Relaxed structures from a DFT study of interstitial Fe in In2O3 (Ia-3)

They can include metastable forms and reference structures, such as a clean host or a free molecule. Learned potentials proposed many of the starting structures, and made any amorphous part.

A periodic cell (FeIn32O48, charge +4, atomic moments summing to 3.8 μB), relaxed in r2SCAN with forces of up to 0.29 eV/Å left:
81
Lattice="0 0 -10.1568 0 10.1568 0 10.1568 0 0" pbc="T T T"
In 5.112 10.08 -10.154
O 6.499 3.751 -9.171
O 1.419 6.446 -9.168
O 8.654 8.756 -9.155
Fe 1.248 1.109 -9.06
O 3.099 1.282 -9.122
O 9.599 1.235 -8.878
O 6.445 1.017 -8.775
O 0.991 3.512 -8.833
O 6.038 6.503 -8.813
O 4.089 8.765 -8.779
O 1.299 9.344 -8.82
O 3.765 4.061 -8.735
O 8.825 6.01 -8.746
In 5.131 2.597 -7.882
In 10.109 7.564 -7.927
In 2.229 5.076 -7.601
In 7.269 5.108 -7.599
In 7.947 10.124 -7.604
In 2.982 9.98 -7.394
In 5.117 7.581 -7.25
In 10.089 2.684 -7.146
O 1.34 0.991 -6.65
O 4.136 1.4 -6.463
O 8.793 4.174 -6.464
O 3.758 6.028 -6.516
O 6.422 9.196 -6.518
O 6.069 3.678 -6.389
O 0.984 6.494 -6.43
O 9.202 8.753 -6.428
O 8.723 1.372 -6.134
O 1.433 3.75 -6.037
O 6.521 6.428 -6.039
O 3.743 8.74 -5.943
In 5.132 0.002 -5.066
In 10.139 0.016 -5.087
In 2.564 2.224 -5.088
In 7.609 2.909 -5.055
In 0.004 5.104 -5.06
In 5.105 5.103 -5.057
In 2.55 7.224 -5.071
In 7.622 7.962 -5.076
O 1.42 8.821 -4.189
O 6.515 1.352 -4.119
O 3.66 3.747 -4.129
O 8.727 6.425 -4.124
O 9.194 3.657 -3.75
O 3.741 0.971 -3.701
O 0.994 1.407 -3.698
O 1.347 6.043 -3.662
O 4.118 6.507 -3.736
O 6.049 8.715 -3.745
O 6.426 4.112 -3.64
O 8.825 9.219 -3.634
In 10.155 7.583 -2.97
In 5.075 2.553 -2.934
In 2.903 5.109 -2.583
In 7.96 5.101 -2.561
In 2.247 10.091 -2.63
In 7.193 10.141 -2.59
In 10.118 2.565 -2.222
In 5.088 7.602 -2.209
O 8.696 1.022 -1.462
O 1.34 4.105 -1.46
O 4.171 3.705 -1.386
O 6.418 6.037 -1.44
O 1.014 8.687 -1.427
O 3.734 9.207 -1.399
O 5.925 1.396 -1.34
O 9.205 6.538 -1.346
O 8.738 3.742 -0.965
O 3.652 6.417 -0.963
O 6.534 8.803 -0.969
O 1.275 1.315 -0.79
In 9.765 9.771 -0.4
In 7.478 2.277 -0.133
In 2.639 3.095 -0.129
In 5.1 5.111 -0.002
In 10.156 5.093 -0.021
In 7.581 7.192 -0.013
In 2.56 7.947 -0.018

A periodic cell (FeIn32O48, charge +3, net moment 5 μB), relaxed in HSE06 with forces of up to 0.15 eV/Å left:
81
Lattice="0 0 -10.1568 0 10.1568 0 10.1568 0 0" pbc="T T T"
O 6.492 3.73 -9.184
O 1.408 6.443 -9.173
O 8.674 8.743 -9.173
O 3.368 1.332 -9.137
Fe 1.235 1.115 -8.968
O 9.4 1.314 -8.866
O 6.42 0.996 -8.754
O 0.997 3.513 -8.822
O 3.752 4.116 -8.752
O 6.05 6.494 -8.817
O 4.1 8.73 -8.788
O 1.311 9.35 -8.838
O 8.819 6.005 -8.744
In 5.071 2.567 -7.936
In 10.118 7.569 -7.944
In 2.214 5.072 -7.605
In 7.25 5.084 -7.616
In 7.962 10.153 -7.618
In 3.056 10.022 -7.452
In 5.12 7.576 -7.257
In 10.045 2.687 -7.16
O 1.352 1.003 -6.753
O 3.743 6.036 -6.508
O 6.433 9.194 -6.512
O 4.137 1.404 -6.41
O 6.044 3.656 -6.416
O 8.77 4.175 -6.449
O 0.975 6.488 -6.432
O 9.201 8.755 -6.446
O 8.737 1.373 -6.08
O 1.406 3.739 -6.036
O 6.513 6.419 -6.048
O 3.737 8.754 -5.967
In 10.147 0.006 -5.101
In 2.562 2.222 -5.093
In 7.59 2.902 -5.052
In 0 5.1 -5.052
In 5.09 5.087 -5.072
In 2.544 7.24 -5.077
In 7.621 7.96 -5.084
In 5.125 10.155 -5.049
O 1.42 8.826 -4.173
O 6.503 1.348 -4.106
O 3.658 3.742 -4.121
O 8.723 6.419 -4.119
O 3.732 0.975 -3.674
O 0.993 1.41 -3.739
O 9.191 3.653 -3.737
O 6.42 4.11 -3.651
O 1.347 6.052 -3.665
O 4.113 6.506 -3.74
O 6.051 8.716 -3.74
O 8.818 9.203 -3.658
In 10.143 7.585 -2.961
In 5.081 2.546 -2.911
In 2.902 5.108 -2.579
In 2.217 10.122 -2.593
In 7.202 10.139 -2.579
In 7.96 5.082 -2.549
In 10.147 2.551 -2.209
In 5.081 7.611 -2.203
O 8.726 1.004 -1.496
O 4.165 3.71 -1.388
O 1.36 4.097 -1.445
O 6.418 6.043 -1.441
O 0.99 8.68 -1.427
O 3.718 9.197 -1.407
O 5.986 1.414 -1.334
O 9.198 6.51 -1.349
O 8.748 3.723 -0.967
O 3.652 6.423 -0.971
O 6.504 8.815 -0.962
O 1.31 1.301 -0.79
In 9.795 9.819 -0.366
In 2.653 3.048 -0.114
In 7.567 2.223 -0.047
In 5.105 5.106 -0.008
In 10.155 5.073 -0.015
In 7.582 7.205 -0.021
In 2.55 7.953 -0.017
In 5.064 10.142 -0.003

A periodic cell (FeIn32O48, charge +2, net moment 4 μB), relaxed in HSE06 with forces of up to 0.14 eV/Å left:
81
Lattice="0 0 -10.1568 0 10.1568 0 10.1568 0 0" pbc="T T T"
In 2.566 7.957 -10.146
O 3.568 1.332 -9.188
O 6.496 3.738 -9.19
O 1.413 6.445 -9.172
O 8.659 8.745 -9.158
Fe 1.033 1.024 -9.141
O 9.283 1.389 -8.825
O 0.975 3.578 -8.829
O 6.041 6.488 -8.812
O 4.116 8.732 -8.795
O 1.339 9.275 -8.77
O 6.445 0.99 -8.75
O 3.748 4.124 -8.743
O 8.816 6.022 -8.738
In 5.076 2.549 -7.958
In 10.139 7.59 -7.939
In 7.957 0.015 -7.596
In 2.205 5.076 -7.613
In 7.258 5.079 -7.614
In 2.998 10.09 -7.514
In 5.102 7.595 -7.261
In 10.094 2.644 -7.166
O 1.336 0.973 -6.586
O 8.788 4.153 -6.463
O 3.738 6.044 -6.506
O 6.427 9.192 -6.505
O 4.127 1.419 -6.416
O 6.045 3.656 -6.426
O 0.973 6.494 -6.424
O 9.19 8.75 -6.434
O 8.733 1.366 -6.048
O 1.421 3.746 -6.038
O 6.506 6.421 -6.05
O 3.702 8.786 -6.007
In 0.003 0.003 -5.085
In 5.099 0.001 -5.07
In 2.551 2.204 -5.086
In 7.597 2.9 -5.062
In 0.001 5.091 -5.065
In 5.082 5.081 -5.082
In 2.549 7.258 -5.084
In 7.617 7.96 -5.084
O 6.491 1.351 -4.122
O 3.657 3.737 -4.118
O 8.723 6.415 -4.12
O 1.425 8.816 -4.139
O 3.739 0.973 -3.667
O 0.99 1.413 -3.719
O 9.193 3.656 -3.736
O 6.422 4.111 -3.658
O 1.351 6.041 -3.674
O 4.113 6.505 -3.741
O 6.042 8.722 -3.747
O 8.819 9.192 -3.641
In 10.155 7.569 -2.963
In 5.08 2.548 -2.905
In 2.902 5.101 -2.567
In 2.222 10.142 -2.571
In 7.2 10.154 -2.594
In 7.961 5.078 -2.547
In 0.017 2.566 -2.205
In 5.078 7.615 -2.202
O 8.747 1.001 -1.499
O 4.156 3.701 -1.377
O 1.367 4.119 -1.431
O 6.416 6.042 -1.441
O 1.001 8.664 -1.415
O 3.728 9.189 -1.411
O 6.023 1.424 -1.347
O 9.192 6.522 -1.343
O 8.751 3.728 -0.974
O 3.657 6.426 -0.97
O 6.521 8.819 -0.97
O 1.397 1.344 -0.89
In 9.744 9.744 -0.413
In 2.647 3.002 -0.072
In 5.076 0.003 -0.002
In 7.591 2.221 -0.023
In 0.004 5.078 -0.004
In 5.093 5.098 -0.005
In 7.568 7.199 -0.007

A periodic cell (FeIn32O48, charge +1, net moment 5 μB), relaxed in HSE06:
81
Lattice="0 0 -10.1568 0 10.1568 0 10.1568 0 0" pbc="T T T"
In 7.556 7.188 -10.153
In 2.574 7.959 -10.14
Fe 0.937 0.945 -9.218
O 3.606 1.339 -9.188
O 6.498 3.743 -9.189
O 1.416 6.451 -9.17
O 8.648 8.742 -9.145
O 9.262 1.415 -8.809
O 0.976 3.601 -8.825
O 6.034 6.484 -8.806
O 4.123 8.737 -8.796
O 1.349 9.265 -8.753
O 6.452 0.992 -8.747
O 3.75 4.128 -8.735
O 8.814 6.024 -8.734
In 5.084 2.55 -7.959
In 10.143 7.595 -7.936
In 7.96 0.022 -7.589
In 2.204 5.083 -7.613
In 7.263 5.078 -7.609
In 2.991 10.114 -7.527
In 5.1 7.602 -7.261
In 10.113 2.639 -7.169
O 1.339 0.975 -6.559
O 8.796 4.147 -6.466
O 3.74 6.049 -6.503
O 6.427 9.195 -6.501
O 4.128 1.427 -6.413
O 6.049 3.66 -6.423
O 0.974 6.498 -6.419
O 9.189 8.75 -6.425
O 8.737 1.367 -6.038
O 1.429 3.75 -6.035
O 6.505 6.424 -6.048
O 3.696 8.796 -6.017
In 0.007 0.004 -5.078
In 5.093 0.003 -5.076
In 2.551 2.204 -5.08
In 7.602 2.902 -5.062
In 0.004 5.087 -5.07
In 5.082 5.082 -5.08
In 2.554 7.263 -5.086
In 7.618 7.962 -5.083
O 6.484 1.357 -4.129
O 3.66 3.739 -4.113
O 8.724 6.413 -4.123
O 1.43 8.813 -4.139
O 3.744 0.973 -3.665
O 0.993 1.415 -3.711
O 9.196 3.661 -3.736
O 6.424 4.114 -3.657
O 1.358 6.033 -3.68
O 4.114 6.505 -3.738
O 6.04 8.723 -3.75
O 8.825 9.191 -3.626
In 0.011 7.554 -2.976
In 5.078 2.553 -2.899
In 7.188 0.009 -2.607
In 2.903 5.099 -2.56
In 2.228 10.142 -2.568
In 7.963 5.079 -2.545
In 0.023 2.572 -2.203
In 5.081 7.617 -2.2
O 8.742 1.017 -1.514
O 4.147 3.695 -1.367
O 1.368 4.121 -1.425
O 6.414 6.039 -1.438
O 1.021 8.643 -1.424
O 3.739 9.188 -1.413
O 6.025 1.428 -1.349
O 9.192 6.535 -1.339
O 8.751 3.737 -0.974
O 3.662 6.426 -0.967
O 6.536 8.823 -0.971
O 1.411 1.347 -0.899
In 9.651 9.644 -0.518
In 5.085 0.006 -0.001
In 7.596 2.226 -0.019
In 2.638 2.989 -0.049
In 0.005 5.083 0.001
In 5.088 5.093 -0.002

A periodic cell (FeIn32O48, net moment 2 μB), relaxed in HSE06 with forces of up to 0.14 eV/Å left:
81
Lattice="0 0 -10.1568 0 10.1568 0 10.1568 0 0" pbc="T T T"
In 0.004 5.087 -10.153
In 5.091 5.096 -10.155
In 2.568 7.962 -10.136
O 3.615 1.322 -9.184
O 6.5 3.749 -9.184
O 1.43 6.423 -9.175
O 8.68 8.777 -9.164
Fe 1.11 1.132 -9.05
O 9.195 1.457 -8.788
O 0.952 3.624 -8.809
O 6.053 6.495 -8.809
O 4.152 8.723 -8.795
O 6.427 0.992 -8.738
O 3.744 4.115 -8.739
O 8.823 6.043 -8.726
O 1.389 9.194 -8.719
In 5.076 2.544 -7.959
In 0.012 7.619 -7.946
In 7.966 0.03 -7.605
In 2.2 5.077 -7.614
In 7.265 5.087 -7.614
In 2.997 10.073 -7.526
In 5.113 7.6 -7.256
In 10.073 2.652 -7.174
O 1.337 0.973 -6.581
O 3.742 6.045 -6.504
O 6.437 9.199 -6.499
O 4.127 1.414 -6.412
O 6.045 3.656 -6.419
O 8.78 4.169 -6.449
O 0.978 6.504 -6.412
O 9.193 8.756 -6.429
O 8.728 1.372 -6.025
O 1.414 3.751 -6.034
O 6.509 6.423 -6.041
O 3.711 8.784 -5.998
In 0.013 0.009 -5.09
In 5.108 0.004 -5.064
In 2.547 2.202 -5.096
In 0.004 5.102 -5.057
In 5.08 5.08 -5.077
In 2.55 7.263 -5.074
In 7.63 7.969 -5.084
In 7.599 2.904 -5.049
O 6.5 1.351 -4.106
O 3.654 3.739 -4.113
O 8.727 6.424 -4.106
O 1.433 8.821 -4.131
O 0.99 1.429 -3.761
O 3.749 0.975 -3.668
O 9.196 3.667 -3.731
O 1.349 6.053 -3.659
O 4.116 6.504 -3.736
O 6.056 8.726 -3.74
O 6.419 4.115 -3.648
O 8.827 9.197 -3.649
In 5.079 2.544 -2.89
In 0 7.595 -2.928
In 7.236 0 -2.57
In 2.899 5.103 -2.552
In 2.224 10.152 -2.563
In 7.965 5.079 -2.534
In 0.03 2.56 -2.212
In 5.082 7.621 -2.196
O 8.77 1.006 -1.489
O 4.146 3.694 -1.365
O 1.362 4.135 -1.424
O 6.421 6.049 -1.43
O 1.007 8.666 -1.392
O 3.743 9.188 -1.413
O 6.036 1.431 -1.339
O 9.189 6.518 -1.339
O 1.448 1.355 -1.013
O 8.753 3.739 -0.973
O 3.667 6.428 -0.964
O 6.52 8.821 -0.971
In 9.882 9.878 -0.296
In 2.619 2.962 -0.064
In 5.087 0.004 0.001
In 7.611 2.225 -0.005
In 7.593 7.234 -0.001

A periodic cell (FeIn32O48, net moment 4 μB), relaxed in HSE06 with forces of up to 0.20 eV/Å left:
81
Lattice="0 0 -10.1568 0 10.1568 0 10.1568 0 0" pbc="T T T"
In 0.014 5.073 -10.152
In 5.08 0.008 -10.148
In 2.573 7.958 -10.139
O 3.532 1.327 -9.173
O 6.5 3.744 -9.181
O 1.427 6.428 -9.16
O 8.67 8.762 -9.148
Fe 1.07 1.121 -9.046
O 9.264 1.418 -8.805
O 0.986 3.526 -8.832
O 3.753 4.123 -8.752
O 6.056 6.498 -8.807
O 4.137 8.729 -8.784
O 1.355 9.271 -8.778
O 6.432 1 -8.734
O 8.83 6.023 -8.73
In 5.071 2.552 -7.951
In 10.155 7.605 -7.94
In 7.962 0.024 -7.593
In 2.212 5.069 -7.612
In 7.26 5.089 -7.612
In 3.004 10.061 -7.5
In 5.118 7.597 -7.252
In 10.057 2.679 -7.14
O 1.325 0.988 -6.639
O 3.744 6.043 -6.503
O 6.436 9.202 -6.49
O 4.126 1.413 -6.408
O 6.044 3.661 -6.418
O 8.773 4.184 -6.436
O 0.981 6.502 -6.418
O 9.2 8.761 -6.43
O 8.728 1.379 -6.027
O 1.414 3.758 -6.032
O 6.511 6.428 -6.041
O 3.719 8.778 -5.989
In 0.012 0.013 -5.087
In 5.109 0.006 -5.055
In 2.554 2.211 -5.093
In 5.086 5.086 -5.076
In 2.552 7.262 -5.076
In 7.628 7.972 -5.079
In 7.595 2.911 -5.041
In 0.007 5.112 -5.05
O 6.499 1.354 -4.105
O 3.661 3.743 -4.117
O 8.727 6.428 -4.109
O 1.435 8.83 -4.142
O 3.746 0.979 -3.662
O 1 1.43 -3.744
O 9.202 3.672 -3.727
O 1.358 6.055 -3.663
O 4.121 6.511 -3.735
O 6.053 8.728 -3.735
O 6.427 4.122 -3.649
O 8.827 9.202 -3.645
In 5.088 2.549 -2.901
In 0.003 7.586 -2.947
In 7.22 0.001 -2.572
In 2.911 5.116 -2.563
In 2.227 10.153 -2.558
In 7.972 5.082 -2.532
In 0.025 2.565 -2.204
In 5.085 7.627 -2.191
O 8.758 1.012 -1.494
O 4.178 3.717 -1.385
O 1.379 4.129 -1.43
O 6.427 6.052 -1.433
O 1.026 8.65 -1.413
O 3.739 9.196 -1.403
O 6.023 1.432 -1.332
O 9.203 6.516 -1.336
O 8.761 3.733 -0.966
O 3.672 6.431 -0.96
O 6.521 8.824 -0.959
O 1.398 1.341 -0.91
In 9.801 9.774 -0.388
In 2.67 2.995 -0.106
In 7.605 2.224 -0.009
In 5.107 5.107 0.001
In 7.591 7.219 -0.003

A periodic cell (FeIn32O48, net moment 4 μB), relaxed in HSE06 with forces of up to 0.16 eV/Å left:
81
Lattice="0 0 -10.1568 0 10.1568 0 10.1568 0 0" pbc="T T T"
In 0.011 5.081 -10.153
In 5.077 0.011 -10.15
In 2.567 7.964 -10.139
O 3.551 1.331 -9.179
O 6.503 3.748 -9.184
O 1.427 6.438 -9.163
Fe 1.097 1.056 -9.1
O 8.661 8.754 -9.141
O 9.274 1.39 -8.827
O 0.986 3.565 -8.827
O 6.054 6.497 -8.807
O 4.128 8.731 -8.784
O 1.351 9.268 -8.755
O 6.434 1.001 -8.735
O 3.758 4.128 -8.74
O 8.827 6.025 -8.731
In 5.079 2.554 -7.95
In 10.15 7.601 -7.936
In 7.961 0.022 -7.594
In 2.212 5.079 -7.607
In 7.268 5.085 -7.611
In 3.01 10.074 -7.494
In 5.115 7.598 -7.254
In 10.081 2.655 -7.168
O 1.335 0.985 -6.611
O 8.791 4.164 -6.454
O 3.746 6.049 -6.499
O 6.432 9.2 -6.495
O 4.13 1.421 -6.405
O 6.051 3.662 -6.417
O 0.98 6.501 -6.414
O 9.196 8.754 -6.422
O 8.734 1.375 -6.04
O 1.422 3.754 -6.034
O 6.514 6.425 -6.043
O 3.716 8.785 -5.989
In 0.01 0.012 -5.085
In 5.11 0.006 -5.056
In 2.555 2.213 -5.083
In 7.603 2.907 -5.052
In 0.008 5.102 -5.056
In 5.089 5.087 -5.074
In 2.552 7.263 -5.075
In 7.628 7.968 -5.078
O 6.5 1.356 -4.11
O 3.663 3.745 -4.112
O 8.729 6.423 -4.11
O 1.432 8.826 -4.138
O 3.749 0.979 -3.659
O 1.002 1.426 -3.724
O 9.201 3.668 -3.733
O 1.355 6.055 -3.663
O 4.12 6.512 -3.735
O 6.053 8.726 -3.738
O 6.427 4.118 -3.65
O 8.827 9.201 -3.641
In 5.088 2.551 -2.896
In 0.002 7.587 -2.944
In 7.217 0.002 -2.579
In 2.908 5.113 -2.563
In 2.225 10.148 -2.561
In 7.969 5.085 -2.538
In 0.023 2.571 -2.202
In 5.084 7.626 -2.193
O 8.756 1.023 -1.507
O 4.169 3.713 -1.374
O 1.375 4.128 -1.432
O 6.424 6.053 -1.436
O 1.011 8.674 -1.401
O 3.738 9.194 -1.407
O 6.025 1.432 -1.335
O 9.201 6.524 -1.335
O 8.755 3.742 -0.969
O 3.666 6.431 -0.961
O 6.522 8.829 -0.96
O 1.399 1.351 -0.882
In 9.757 9.78 -0.386
In 2.659 3.012 -0.082
In 7.603 2.227 -0.013
In 5.106 5.108 0.001
In 7.584 7.216 -0.004

A periodic cell (FeIn32O48, charge +3, net moment 5 μB), relaxed in DD-RSH-CAM with forces of up to 0.17 eV/Å left:
81
Lattice="0 0 -10.1568 0 10.1568 0 10.1568 0 0" pbc="T T T"
O 6.477 3.726 -9.184
O 1.397 6.443 -9.173
O 8.685 8.721 -9.191
O 3.336 1.359 -9.12
Fe 1.236 1.159 -8.95
O 1.343 9.367 -8.879
O 6.427 0.999 -8.769
O 9.415 1.281 -8.821
O 1.014 3.468 -8.803
O 3.75 4.132 -8.756
O 6.06 6.485 -8.811
O 4.126 8.748 -8.792
O 8.817 5.989 -8.749
In 10.114 7.554 -7.95
In 5.077 2.579 -7.934
In 2.214 5.071 -7.597
In 7.252 5.08 -7.611
In 7.978 10.151 -7.621
In 3.077 10.037 -7.472
In 5.125 7.58 -7.258
In 10.046 2.678 -7.123
O 1.371 1.024 -6.79
O 3.74 6.04 -6.498
O 9.208 8.759 -6.463
O 6.452 9.193 -6.505
O 4.15 1.405 -6.415
O 6.05 3.67 -6.418
O 8.767 4.165 -6.436
O 0.975 6.47 -6.441
O 8.747 1.368 -6.054
O 6.504 6.427 -6.052
O 1.402 3.735 -6.02
O 3.739 8.759 -5.987
In 2.571 2.223 -5.088
In 5.091 5.09 -5.071
In 2.548 7.241 -5.088
In 7.619 7.959 -5.087
In 10.136 10.148 -5.092
In 5.128 10.154 -5.056
In 7.591 2.903 -5.041
In 0 5.097 -5.044
O 1.413 8.818 -4.187
O 6.49 1.353 -4.1
O 3.669 3.74 -4.117
O 8.732 6.421 -4.12
O 3.723 0.975 -3.69
O 0.994 1.393 -3.733
O 9.191 3.657 -3.716
O 6.427 4.107 -3.658
O 1.353 6.059 -3.677
O 4.108 6.499 -3.736
O 6.044 8.728 -3.739
O 8.805 9.186 -3.678
In 10.14 7.577 -2.961
In 5.073 2.55 -2.914
In 2.902 5.118 -2.577
In 2.214 10.108 -2.615
In 7.202 10.137 -2.586
In 7.962 5.077 -2.548
In 10.147 2.544 -2.19
In 5.079 7.608 -2.204
O 8.704 0.982 -1.475
O 0.97 8.697 -1.454
O 4.161 3.726 -1.392
O 1.363 4.112 -1.429
O 6.422 6.04 -1.431
O 9.188 6.482 -1.358
O 3.701 9.203 -1.402
O 5.97 1.407 -1.343
O 8.754 3.701 -0.959
O 3.658 6.446 -0.971
O 6.489 8.8 -0.98
O 1.272 1.336 -0.765
In 9.815 9.831 -0.345
In 7.537 2.222 -0.063
In 2.66 3.068 -0.114
In 5.101 5.118 -0.007
In 10.148 5.068 -0.016
In 7.582 7.199 -0.023
In 2.541 7.973 -0.015
In 5.08 10.125 -0.017

A periodic cell (FeIn32O48, charge +2, net moment 4 μB), relaxed in DD-RSH-CAM with forces of up to 0.19 eV/Å left:
81
Lattice="0 0 -10.1568 0 10.1568 0 10.1568 0 0" pbc="T T T"
In 2.565 7.96 -10.145
O 3.562 1.34 -9.185
O 6.487 3.731 -9.187
O 1.407 6.442 -9.174
O 8.677 8.739 -9.176
Fe 1.06 1.054 -9.113
O 6.443 0.989 -8.757
O 9.27 1.382 -8.801
O 0.978 3.566 -8.821
O 3.74 4.126 -8.756
O 6.048 6.48 -8.808
O 4.127 8.737 -8.792
O 1.363 9.265 -8.777
O 8.811 6.021 -8.743
In 5.074 2.551 -7.963
In 10.145 7.586 -7.946
In 7.961 0.017 -7.597
In 2.2 5.072 -7.612
In 7.256 5.078 -7.612
In 3.017 10.076 -7.51
In 5.108 7.593 -7.26
In 10.078 2.649 -7.148
O 1.344 0.977 -6.596
O 8.779 4.151 -6.45
O 3.731 6.044 -6.5
O 6.437 9.191 -6.496
O 4.129 1.407 -6.424
O 6.045 3.662 -6.431
O 0.976 6.485 -6.43
O 9.192 8.758 -6.45
O 6.497 6.426 -6.051
O 8.738 1.369 -6.037
O 1.407 3.738 -6.036
O 3.713 8.777 -6.009
In 5.101 -0.001 -5.069
In 2.551 2.199 -5.09
In 7.594 2.901 -5.056
In 0 5.093 -5.062
In 5.08 5.08 -5.082
In 2.551 7.254 -5.082
In 7.617 7.963 -5.088
In 0.005 10.156 -5.089
O 6.481 1.353 -4.116
O 3.662 3.731 -4.118
O 8.731 6.421 -4.119
O 1.419 8.81 -4.141
O 3.732 0.976 -3.676
O 0.989 1.406 -3.72
O 9.192 3.666 -3.727
O 6.428 4.111 -3.666
O 1.354 6.047 -3.682
O 4.113 6.497 -3.736
O 6.043 8.731 -3.741
O 8.812 9.186 -3.658
In 10.155 7.568 -2.964
In 5.08 2.551 -2.908
In 2.903 5.108 -2.57
In 2.216 10.145 -2.575
In 7.198 10.154 -2.594
In 7.965 5.074 -2.545
In 0.018 2.565 -2.202
In 5.074 7.618 -2.198
O 8.741 0.984 -1.483
O 6.021 1.419 -1.353
O 4.154 3.713 -1.385
O 1.371 4.129 -1.425
O 6.422 6.043 -1.432
O 0.982 8.682 -1.421
O 3.712 9.192 -1.404
O 9.187 6.505 -1.35
O 8.759 3.712 -0.971
O 3.667 6.436 -0.971
O 6.506 8.812 -0.976
O 1.389 1.367 -0.9
In 9.751 9.754 -0.405
In 2.652 3.018 -0.087
In 5.074 0.004 -0.007
In 7.587 2.216 -0.019
In 0 5.074 -0.001
In 5.095 5.1 -0.006
In 7.569 7.197 -0.008

A periodic cell (FeIn32O48, net moment 2 μB), relaxed in DD-RSH-CAM with forces of up to 0.11 eV/Å left:
81
Lattice="0 0 -10.1568 0 10.1568 0 10.1568 0 0" pbc="T T T"
In 5.107 0.016 -10.144
In 0.02 5.1 -10.144
In 5.078 5.084 -10.146
In 7.544 7.17 -10.116
In 2.585 7.976 -10.123
Fe 0.757 0.783 -9.302
O 3.673 1.356 -9.165
O 6.497 3.743 -9.181
O 1.417 6.465 -9.162
O 8.607 8.701 -9.081
O 0.997 3.651 -8.804
O 6.034 6.461 -8.78
O 4.168 8.748 -8.792
O 6.459 0.998 -8.744
O 9.179 1.526 -8.748
O 3.749 4.127 -8.727
O 8.82 6.013 -8.726
O 1.434 9.214 -8.683
In 5.098 2.556 -7.953
In 10.155 7.618 -7.933
In 7.972 0.044 -7.585
In 2.212 5.096 -7.61
In 7.276 5.072 -7.595
In 2.994 10.147 -7.54
In 5.116 7.621 -7.251
In 10.146 2.63 -7.177
O 1.363 0.996 -6.509
O 8.81 4.139 -6.453
O 3.75 6.064 -6.487
O 6.45 9.207 -6.476
O 4.136 1.44 -6.404
O 6.066 3.676 -6.414
O 0.983 6.503 -6.422
O 9.208 8.774 -6.406
O 8.755 1.371 -6.003
O 1.441 3.759 -6.029
O 6.516 6.442 -6.038
O 3.711 8.81 -6.029
In 0.025 0.019 -5.062
In 5.089 0.015 -5.076
In 2.557 2.211 -5.066
In 0.018 5.083 -5.074
In 5.096 5.095 -5.068
In 2.571 7.277 -5.089
In 7.636 7.98 -5.071
In 7.624 2.912 -5.049
O 6.467 1.381 -4.13
O 3.676 3.749 -4.098
O 8.752 6.422 -4.119
O 1.444 8.821 -4.144
O 3.745 0.983 -3.658
O 1 1.423 -3.714
O 9.208 3.684 -3.716
O 6.442 4.123 -3.651
O 1.385 6.032 -3.698
O 4.126 6.512 -3.722
O 6.047 8.748 -3.741
O 8.838 9.19 -3.598
In 0.051 7.542 -2.992
In 5.073 2.569 -2.886
In 7.175 0.047 -2.62
In 2.23 0.01 -2.533
In 2.912 5.109 -2.538
In 7.979 5.091 -2.53
In 0.044 2.578 -2.188
In 5.093 7.631 -2.185
O 8.707 1.078 -1.558
O 1.08 8.605 -1.459
O 4.129 3.702 -1.351
O 1.368 4.162 -1.409
O 6.42 6.042 -1.413
O 3.763 9.201 -1.391
O 6.018 1.438 -1.345
O 9.191 6.568 -1.329
O 1.481 1.413 -0.97
O 8.768 3.763 -0.962
O 3.684 6.444 -0.956
O 6.567 8.832 -0.974
In 9.518 9.511 -0.656
In 7.616 2.236 -0.01
In 2.613 2.956 -0.017

A periodic cell (FeIn32O48, net moment 4 μB), relaxed in DD-RSH-CAM:
81
Lattice="0 0 -10.1568 0 10.1568 0 10.1568 0 0" pbc="T T T"
In 5.105 0.018 -10.142
In 0.021 5.103 -10.144
In 5.085 5.088 -10.146
In 7.542 7.174 -10.109
In 2.586 7.972 -10.127
Fe 0.812 0.817 -9.338
O 3.645 1.357 -9.171
O 6.5 3.747 -9.177
O 1.423 6.465 -9.156
O 8.661 8.743 -9.114
O 9.239 1.454 -8.771
O 0.992 3.64 -8.807
O 6.032 6.469 -8.779
O 4.148 8.754 -8.785
O 6.466 1.004 -8.739
O 3.754 4.132 -8.724
O 8.817 6.029 -8.722
O 1.396 9.243 -8.718
In 5.097 2.557 -7.95
In 0.002 7.615 -7.927
In 7.972 0.035 -7.578
In 2.213 5.096 -7.606
In 7.273 5.08 -7.591
In 2.988 10.142 -7.537
In 10.14 2.631 -7.177
In 5.111 7.621 -7.248
O 1.353 0.991 -6.53
O 8.808 4.139 -6.459
O 3.749 6.062 -6.485
O 6.442 9.207 -6.477
O 4.13 1.438 -6.408
O 6.062 3.678 -6.414
O 0.985 6.5 -6.415
O 9.203 8.769 -6.407
O 8.755 1.377 -6.017
O 1.438 3.753 -6.031
O 6.509 6.443 -6.036
O 3.704 8.809 -6.024
In 0.02 0.019 -5.061
In 5.088 0.015 -5.077
In 2.557 2.212 -5.066
In 7.621 2.913 -5.052
In 0.016 5.084 -5.074
In 5.095 5.094 -5.068
In 2.572 7.273 -5.084
In 7.632 7.979 -5.069
O 6.469 1.383 -4.132
O 3.678 3.748 -4.1
O 8.751 6.424 -4.118
O 1.441 8.816 -4.136
O 3.747 0.984 -3.661
O 1.007 1.423 -3.699
O 9.207 3.684 -3.721
O 6.443 4.125 -3.653
O 1.384 6.029 -3.694
O 4.127 6.509 -3.72
O 6.045 8.75 -3.737
O 8.835 9.198 -3.598
In 0.055 7.54 -2.991
In 5.079 2.571 -2.889
In 7.174 0.053 -2.621
In 2.237 0.002 -2.544
In 2.914 5.109 -2.541
In 7.98 5.092 -2.53
In 0.035 2.583 -2.19
In 5.093 7.631 -2.183
O 8.742 1.051 -1.508
O 4.138 3.702 -1.354
O 1.378 4.143 -1.408
O 6.425 6.044 -1.412
O 1.055 8.652 -1.425
O 3.758 9.202 -1.392
O 6.03 1.441 -1.346
O 9.2 6.564 -1.328
O 8.769 3.757 -0.96
O 3.684 6.44 -0.955
O 6.563 8.834 -0.963
O 1.446 1.387 -0.916
In 9.459 9.453 -0.713
In 7.618 2.236 -0.002
In 2.628 2.983 -0.02
